First-principles data

| Formula | Space group | Case | expt. | Theory | Cell volume per atom [Å3/atom] |
|---|---|---|---|---|---|
| cubic C | Fd-3m | +0.5% biaxial strain in the (111) plane | unstrained C (Fd-3m): volume = 5.67 Å³/atom (diffraction) | non-SCC DFTB (tight binding) | 5.7 |